At the MACE-MPA-0 (machine-learned potential) level, NbMo2N3 in P-3m1, No. 164 shows an isotropic shear modulus μ (Hill approximation) of 183.2 GPa, a Young's modulus (Voigt–Reuss–Hill average) of 473.5 GPa, an elastic tensor component C11 of 599.1 GPa, an elastic tensor component C12 of 263.9 GPa, an elastic tensor component C13 of 223.3 GPa and an elastic tensor component C33 of 817.4 GPa. At the PBE level, a freestanding sheet of WSSe (under an in-plane biaxial strain of +2%) (remark: without LO-TO splitting) shows a top zone-centre optical mode of 400 cm^-1. At the PBE level, VMn2Al in Pm-3m, No. 221 (remark: doubtful) shows a volume of 12 Å^3/atom. Experiment gives ZnO (P63mc) a highest zone-centre phonon of 551.7 cm⁻¹ (single crystal, 10 K, inelastic neutron scattering). According to PBE, ZnO in P42/mnm (remark: without LO-TO splitting) has a top zone-centre optical mode of 550 cm^-1. At the HSE06 level, MnNbO4 in P2/c, No. 13 (remark: not the ground state) shows a computed energy band gap of 1.6 eV. At the PBEsol level, Ni2CuZn3 in P4/mmm, No. 123 ((110) in-plane biaxial strain of +2%) shows a volume of 12 Å^3/atom. According to PBEsol, TiGeSi in F222 (+1.5% uniaxial strain along [001]) has a density of states N(E) averaged over approximately E_F ± 0.2 eV of 0.391 states/eV per atom. At the PET-OMat-S (machine-learned potential) level, MgNd in P4/mmm (+2% biaxial strain in the (001) plane) shows a strain-induced change in total energy of 2.579 meV per atom and a ⟨σ_∥⟩ (tension positive) of 0.739 GPa.